Computed values

At the LDA level, AlInTeS5 (space group P1) (remark: doubtful: it includes the strain energy of another functional's geometry) shows a ΔH_f of -0.52 eV/atom. At the r2SCAN level, MgPb4Se2Te3 (space group R3m) shows a ΔH_f of -0.50 eV/atom. According to r2SCAN+SOC, CsCdGaCl6 (space group P312) has a ΔH_f of -1.57 eV/atom. At the r2SCAN level, Ti5MoCN5 (space group P3m1) shows a ΔH_f of -1.52 eV/atom. According to r2SCAN+rVV10, AgYAl4 (space group Immm) (remark: doubtful: it includes the strain energy of another functional's geometry) has a ΔH_f of -0.19 eV/atom. According to SevenNet-l3i5+D3(BJ) (machine-learned potential), lanthanum tribromide (LaBr3) (space group Cmcm) has a ΔH_f of -2.28 eV/atom. When LaBr3 (P63/m) is measured, the formation enthalpy is -904.3 kJ/mol (298.15 K, quoted from Cordfunke and Konings' critical assessment). According to r2SCAN, KO2Cl (space group C2/c) has a ΔH_f of -0.76 eV/atom. According to PBEsol, Cu2AgSn2 (space group P-3m1) has a ΔH_f of 0.03 eV/atom. At the PBEsol level, RbAlIn2I6 (space group R3) shows a ΔH_f of -0.84 eV/atom. According to PET-MAD-S 1.6 (machine-learned potential), CuPdAg4 (space group C2/m) has a ΔH_f of 0.00 eV/atom. At the PBEsol+D3 level, AlGaAs2O8 (space group I-4m2) shows a ΔH_f of -1.62 eV/atom. At the PET-MAD-S 1.6 (machine-learned potential) level, MgAg2SiS4 (space group I-4) shows a ΔH_f of -0.80 eV/atom. At the SG4 level, MgTiCuIn (space group P4mm) shows a ΔH_f of -0.11 eV/atom. At the optPBE-vdW level, Lu3ScIn4 (space group I4/mmm) shows a ΔH_f of -0.38 eV/atom. According to PET-OMAD-S (machine-learned potential), In3Al3As2N3Sb (space group Cm) has a ΔH_f of -0.21 eV/atom. At the optB88-vdW level, calcium aluminum silicon nitride (CaAlSiN3) (space group P2_1) (remark: doubtful: it includes the strain energy of another functional's geometry) shows a ΔH_f of -1.58 eV/atom. At the RPA@PBEsol level, CsCl-type VRu (remark: doubtful: it includes the strain energy of another functional's geometry) shows a ΔH_f of -0.27 eV/atom. At the PET-OMAD-S (machine-learned potential) level, BaCaCu (space group P4/nmm) shows a ΔH_f of 0.06 eV/atom. According to r2SCAN, Fe2Ga (space group I4/mcm) has a ΔH_f of 0.11 eV/atom. According to HSE06, TaNbWMo (space group P4mm) has a ΔH_f of -0.12 eV/atom. According to r2SCAN, MgSiPBi (space group I2_12_12_1) has a ΔH_f of -0.14 eV/atom. At the PBEsol level, NiTe2 (space group Pa-3) shows a ΔH_f of -0.24 eV/atom. When NiTe2 (P-3m1) is measured, the formation enthalpy is -21 kcal/mol (298 K). According to PBEsol, Y2NiZn (space group Fm-3m) has a ΔH_f of -0.34 eV/atom. According to r2SCAN, Sn3Si2 (space group R-3m) has a ΔH_f of 0.13 eV/atom.